HSE predicts that F6KNaTi in P312, no. 149 (+1% (10-10) biaxial strain) has a calculated band gap of 7.29 eV.
HSE predicts that ordered GaP0.4As0.2Sb0.4 in R3m, no. 160 has a calculated band gap of 0.33 eV.
HSE predicts that F6GaTa in Fm-3m, no. 225 has a calculated band gap of 5.71 eV.
HSE gives MnCo2Ga3 in P4/mmm (-3.6% biaxial strain in the (110) plane) (remark: doubtful: the cell isn't fully relaxed) a calculated band gap of 0.00 eV.
r²SCAN predicts that ordered ZnSn0.5Si0.5As1.5P0.5 in P1, no. 1 has a calculated band gap of 1.23 eV.
AM05 predicts that Ti2YS in R3m (on the lattice of Ti2InS) has a calculated band gap of 0.00 eV.
r²SCAN gives GaAl3As4 in R3m a calculated band gap of 1.70 eV. In experiments on Ga0.25Al0.75As (alloy, F-43m), the band gap is 2.0 eV (300 K, indirect, Schottky barrier photoresponse).
evGW0@PBEsol predicts that half-Heusler GeIrNb in F-43m, no. 216 has a calculated band gap of 1.00 eV.
r²SCAN gives AgCu2PS4 in Pmn2_1, no. 31 (+1.6% (001) biaxial strain) a calculated band gap of 1.47 eV.
MN12-SX predicts that CoMoPtTa in Pmmm, no. 47 has a calculated band gap of 0.00 eV.
HSE gives GaAl3N4 in Amm2 a calculated band gap of 4.42 eV. Experimentally, Al0.75Ga0.25N (alloy, wurtzite, P63mc) has a band gap of 5.25 eV (film, 300 K, deep-UV photoluminescence).
r²SCANh predicts that Sn2GeSi in R3m has a calculated band gap of 0.54 eV.
mTASK gives SnS2 in R-3m (+3% uniaxial strain along [1-100]) a calculated band gap of 2.17 eV. Measurements on SnS2 (P-3m1) find a band gap of 2.21 eV (single crystal, grown by chemical vapor transport).
r²SCAN+D3(BJ)-ATM predicts that Mg2Sc2N2SO in I4/mmm has a calculated band gap of 1.26 eV.
TM predicts that ordered Mg0.5Zn0.5Te in P-4m2, no. 115 (-2.4% axial strain in the [001] direction) has a calculated band gap of 1.84 eV.
WC predicts that Co3NiRh2Ti2 in Fmmm, no. 69 (+2.4% axial strain in the [001] direction) has a calculated band gap of 0.00 eV.
GGA-PBEsol predicts that ordered Cs0.25K0.25Rb0.5MgP in I4mm, no. 107 (+1% (100) biaxial strain) has a calculated band gap of 1.51 eV.
HSE gives InLa3S in Pm-3m, no. 221 a calculated band gap of 0.00 eV.
DD-r²SCANH gives InAlSe2 in Cc a calculated band gap of 2.04 eV.
TASK gives CoNi3Pd2 in P3m1, no. 156 a calculated band gap of 0.00 eV.
DD-RSH-CAM gives cotunnite-type PbBr2 in Pnma a calculated band gap of 4.46 eV. Experimentally, it has an optical gap of 3.97 eV (8 K, polarized reflectance).
TPSS gives AlB2-type B2Zr ([11-20], [1-100] shear strain component = +6.75%) a calculated band gap of 0.00 eV.
DD-PBE0 predicts that Al2As3Ga in I-4m2, no. 119 has a calculated band gap of 1.78 eV.
r²SCAN gives AgCuFr2S4Ti in C222, no. 21 (-1% axial strain in the [010] direction) a calculated band gap of 1.85 eV.
HISS predicts that AsLa2Se in P4/mmm, no. 123 has a calculated band gap of 0.00 eV.
rev-vdW-DF2 predicts that HfZrTiS2Se4 in Cm (remark: doubtful: the gap is so narrow that the bands may be crossed or inverted) has a calculated band gap of 0.09 eV.
HSE gives Al2S3 in Cc a calculated band gap of 4.03 eV. As measured, Al2S3 (α, P61) has a band gap of 4.1 eV (300 K).
GGA-PBEsol predicts that Hf2RuTi2 in R-3m, no. 166 (with the lattice vectors of Ti2Nb2Ru) has a calculated band gap of 0.00 eV.
HSE predicts that Ag4Au3CuP4 in I-42m, no. 121 has a calculated band gap of 0.00 eV.
r²SCAN+D3(BJ) predicts that BrCl2Sc in C2/m, no. 12 has a calculated band gap of 3.64 eV.
PBEsol+D3(BJ) predicts that zinc-blende SZn in F-43m, no. 216 (-3% axial strain in the [001] direction) has a calculated band gap of 2.13 eV. Experiment gives unstrained SZn (sphalerite, F-43m) a band gap of 3.6 eV (at Γ).
HSE predicts that ordered PbZnS0.5Se1.5 in R3m, no. 160 (with the lattice vectors of Hg2Zn2SSe3) has a calculated band gap of 0.96 eV.